Computed values

Calculations on Mg3 Pb3 Se5 Te1 (#156) (with the lattice vectors of Mg3Cd3Se5Te) with HSE06 hybrid DFT yield a calculated electronic band gap of 1.25 eV. With evGW@r²SCAN, we obtain for magnesium sulfide (#160) a calculated electronic band gap of 5.89 eV. With PBEsol+D3(BJ)+SOC, we obtain for chalcopyrite silver gallium telluride (remark: doubtful: the gap is so narrow that the bands may be crossed or inverted) a calculated electronic band gap of 0.04 eV. Measurements on AgGaTe2 (I-42d) find a band gap of 1.32 eV. Calculations on BeCdSe2 (I-42d) with HSE06 hybrid DFT yield a calculated electronic band gap of 2.80 eV.